Computed values

LDA predicts that Sc<sub>2</sub>GaN<sub>3</sub> (space group P-3m1) (remark: without LO-TO splitting) has an ω<sub>max</sub>(Γ) of 666 1/cm.
PET-OMat-S (machine-learned potential) predicts that TiAl2 (space group Cmmm) (+2.4% uniaxial strain along [100], other dimensions held) (remark: without LO-TO splitting) has an ω<sub>max</sub>(Γ) of 336 1/cm.
SevenNet-l3i5+D3(BJ) (machine-learned potential) predicts that BaAl<sub>2</sub>PbO<sub>6</sub> (space group R32) (remark: without LO-TO splitting) has an ω<sub>max</sub>(Γ) of 728 1/cm.
CHGNet 0.3.0 (machine-learned potential) predicts that B1 neodymium monosulfide (-2.4% uniaxial strain along [001]) (remark: without LO-TO splitting) has an ω<sub>max</sub>(Γ) of 198 1/cm.
PBE predicts that ordered YSc<sub>0.5</sub>In<sub>0.5</sub>N<sub>2</sub> (space group C2/m) (+2% biaxial strain in the (100) plane, other dimensions held) (remark: without LO-TO splitting) has an ω<sub>max</sub>(Γ) of 526 1/cm.
r2SCAN predicts that CuAu-ordered In<sub>0.5</sub>Ga<sub>0.5</sub>Sb (remark: without LO-TO splitting) has an ω<sub>max</sub>(Γ) of 197 1/cm.
PET-OMAD-S (machine-learned potential) predicts that Cu<sub>6</sub>SbAsS<sub>8</sub> (space group Pm) (remark: without LO-TO splitting) has an ω<sub>max</sub>(Γ) of 324 1/cm.
LDA gives ordered Si<sub>0.5</sub>Ge<sub>0.5</sub> (space group Ama2) (+3% shear strain between [001] and [010]) (remark: without LO-TO splitting) an ω<sub>max</sub>(Γ) of 485 1/cm. Experiment gives Si0.5Ge0.5 (diamond-type random alloy, Fd-3m) a highest zone-centre phonon of 490 cm⁻¹ (film, 300 K, Raman scattering).
MACE-MPA-0 (machine-learned potential) predicts that ordered Ge<sub>0.75</sub>Si<sub>0.25</sub> (space group P3m1) (+2.4% biaxial strain in the (0001) plane) (remark: without LO-TO splitting) has an ω<sub>max</sub>(Γ) of 317 1/cm.
r2SCAN gives rock-salt InAs (space group Fm-3m) (remark: without LO-TO splitting) an ω<sub>max</sub>(Γ) of 114 1/cm. Experiment gives InAs (F-43m) a highest zone-centre phonon of 215 cm⁻¹ (polycrystal, far-infrared reflectivity).
rigid-ion Morse (force field) gives ordered Ge<sub>0.5</sub>Si<sub>0.5</sub>O<sub>2</sub> (space group Cmmm) (remark: without LO-TO splitting) an ω<sub>max</sub>(Γ) of 1003 1/cm.
PBE gives 3C-carborundum (space group F-43m) (+2.25% biaxial strain in the (110) plane, other dimensions held) (remark: without LO-TO splitting) an ω<sub>max</sub>(Γ) of 754 1/cm. Experimentally, unstrained SiC (3C (zinc blende), F-43m) has a highest zone-centre phonon of 797.5 cm⁻¹ (292 K, FTIR reflectance).
MACE-MPA-0 (machine-learned potential) gives Al2PAs (space group R3m) (on the lattice of Ga2PAs) (remark: without LO-TO splitting) an ω<sub>max</sub>(Γ) of 390 1/cm.
MACE-MPA-0+D3(BJ) (machine-learned potential) predicts that ordered PbZr<sub>0.5</sub>Ti<sub>0.5</sub>O<sub>3</sub> (space group Amm2) (remark: without LO-TO splitting) has an ω<sub>max</sub>(Γ) of 703 1/cm.
SevenNet-0 (machine-learned potential) gives Nb<sub>2</sub>Se<sub>5</sub> (space group P2/m) (remark: without LO-TO splitting) an ω<sub>max</sub>(Γ) of 274 1/cm.
PBE predicts that Li<sub>7</sub>AgO<sub>4</sub> (space group P-43m) (on the lattice of NaLi7O4) (remark: without LO-TO splitting) has an ω<sub>max</sub>(Γ) of 641 1/cm.